Calculated properties

With PBE, we obtain for K3LuCl6 (space group P21/c, no. 14) an E_form of -2.15 eV per atom. With r2SCAN+U, we obtain for SrMnHf2O6 (space group Pmc21, no. 26) a largest local moment of 4.20 Bohr magnetons, a μ_0M_s of 0.00 T and an energy advantage of parallel spin alignment over the best alternative arrangement of -2 meV per magnetic atom. With r2SCAN, we obtain for wurtzite-stannite copper iron tin sulphide an E_form of -0.47 eV per atom. In experiments on Cu2FeSnS4 (I-42m), the formation enthalpy is -417.3 kJ/mol (298.15 K, calorimetry of reaction from binary sulfides). With r2SCAN, we obtain for Pd6As2Se11 (space group P1, no. 1) an E_form of -0.29 eV per atom.